Calculations on CoNiGe2 (Pmn21) (+2% biaxial strain in the (001) plane, other dimensions held) with PBE yield a theoretical VBM–CBM gap of 0.00 eV.

Calculations on BiScO3 (Pnma) (+1.5% uniaxial strain along [100]) with PBEsol yield a theoretical VBM–CBM gap of 2.81 eV.

With r2SCAN, we obtain for Y4As2Se3 (P-6m2) (on the lattice of Y4As2S3) a theoretical VBM–CBM gap of 0.00 eV.

With PBEsol, we obtain for Fe2GeSi (P-6m2) (+3% (0001) biaxial strain, out-of-plane dimension fixed) a theoretical VBM–CBM gap of 0.00 eV.

With HSEsol, we obtain for InScO3 (C2/m) (external pressure of 10 GPa) a theoretical VBM–CBM gap of 4.77 eV.

With GW (G₀W₀@PBE), we obtain for lead bromide iodide (PbIBr) (P4/nmm) a theoretical VBM–CBM gap of 2.18 eV.

Calculations on KBBF (KBe2BO3F2) ((0001)-plane biaxial strain: -1.5%) with r2SCAN yield a theoretical VBM–CBM gap of 6.55 eV. As measured, unstrained KBe2BO3F2 (R32) has an optical gap of 8.43 eV (UV absorption edge).

Calculations on PtSTe (Cm) with LDA yield a theoretical VBM–CBM gap of 0.00 eV.